DFT results

Formula	Symmetry	System	experiment	Functional	Remark	Result
In2GaAl2As5(11-20) surface	R3m, No. 160	4.1 Å film	-	PBEsol	-	theoretical band gap 1.6 eV
stibnite diantimony trisulfide	Pnma, No. 62	-	volume = 24.38 Å³/atom (293 K, diffraction)	PET-OMAD-S+D3(BJ) (machine-learned potential)	-	volume 22 Å³/atom
Ga3PAsSb	P3m1, No. 156	neutral antisite arsenic on the phosphorus sublattice (As_P), 24-atom cell	-	LDA	-	density of states within about 0.4 eV of the Fermi level 0.048 states/eV per atom
BiSbTe3	Cm, No. 8	-	-	r2SCAN+D3(BJ)	doubtful: the average over energy may be far from the value at the Fermi level itself, and can even change the other way	density of states within about 0.4 eV of the Fermi level 0.055 states/eV per atom